DFT results

With DFT-HSE06, we obtain for the (11-20) face of AlGaNP (P3m1) (8.6 Å thick layer) a computed lowest direct band-gap energy E<sub>dir</sub> of 2.076 eV.

Calculations on a sheet of Sb4SeTe5 (Cm) (1 layer) with PBE0@PBE yield a computed lowest direct band-gap energy E<sub>dir</sub> of 1.726 eV.

With DFT (LDA), we obtain for the (101) face of indium monotelluride (I4/mcm) (5.4 Å thick layer) a computed lowest direct band-gap energy E<sub>dir</sub> of 0.482 eV. When bulk InTe (I4/mcm) is measured, the band gap is 0.22 eV (polycrystal, optical absorption).

With DFT-HSE06, we obtain for an isolated sheet of Mo<sub>2</sub>S<sub>3</sub>Se (P2<sub>1</sub>/m) (N = 2 layers) a computed lowest direct band-gap energy E<sub>dir</sub> of 2.022 eV.